| Crystal | Space group | Case | Functional | Remark | Result | expt. |
|---|---|---|---|---|---|---|
| ThRh2 | Fd-3m, cubic | - | SevenNet-0 (machine-learned potential) | - | bulk modulus K 159 GPa | - |
| body-centered tetragonal zinc oxide | - | under biaxial strain of -0.5% in the (001) plane | HSE06@PBE | - | theoretical minimum direct band gap 2.502 eV | unstrained ZnO (wurtzite, P63mc): band gap 3.37 eV (bulk) |
| IrInAs | F-43m | - | r2SCAN | - | enthalpy of formation -0.13 eV/atom | - |
| HfZrN2 | C2/m, monoclinic | uniaxial strain ∥ [001]: -3% | PET-MAD-S 1.6 (machine-learned potential) | - | strain energy per atom 14.65 meV/atom; σ_uniaxial (tensile > 0) -13.52 GPa | - |
| SnSi5 | Imm2, orthorhombic | under 2 GPa pressure | HSE06@PBE | - | theoretical energy band gap 0.79 eV | - |
| Li2BiGaO4 | P-3m1, trigonal | - | r2SCAN | - | enthalpy of formation -1.54 eV/atom | - |
| Bi2TiAlO6 | P4/mmm, tetragonal | - | AM05 | doubtful: it includes the strain energy of another functional's geometry | enthalpy of formation -1.97 eV/atom | - |
| SrHg2Si2 | Imm2, orthorhombic | under biaxial strain of -2.4% in the (001) plane | SevenNet-l3i5 (machine-learned potential) | - | strain energy per atom 6.058 meV/atom; ⟨σ_∥⟩ (tension positive) -1.787 GPa | - |
| CdPbSTe | P3m1 | - | PET-MAD-S 1.6 (machine-learned potential) | - | second-order elastic constant C11 55.52 GPa; second-order elastic constant C12 26.80 GPa; second-order elastic constant C13 17.59 GPa; second-order elastic constant C33 45.22 GPa; second-order elastic constant C44 -24.26 GPa | - |
| diamond cubic tin | - | - | SevenNet-0 (machine-learned potential) | - | V/N 36.6 Å³ per atom | volume 34.19 Å³/atom (diffraction) |
| Zn2SSe | R3m, rhombohedral | - | GLLB-SC | - | theoretical minimum direct band gap 2.437 eV | - |
| Mg2SnBr6 | - | ultrathin sheet, biaxially strained in plane by +1.6% | HSE03 | - | theoretical energy band gap 3.52 eV | - |
| AlPtCu2 | P2/m, monoclinic | - | PBEsol | - | V/N 13.0 Å³ per atom | - |
| RbCuTaN2 | P-4m2 | - | MACE-MPA-0 (machine-learned potential) | - | enthalpy of formation -0.32 eV/atom | - |
| WMoSSe3 | Pmn21 | -0.5% biaxial strain in the (010) plane | PET-MAD-S 1.6+D3(BJ) (machine-learned potential) | - | V/N 19.9 Å³ per atom | - |
| CuPt-ordered GaAlAs2 | R3m, rhombohedral | uniaxial [0001] strain of +3.6%, laterally clamped | GFN1-xTB (tight binding) | - | softest optical mode frequency at q = 0 (negative if unstable) 49.82 cm-1 | - |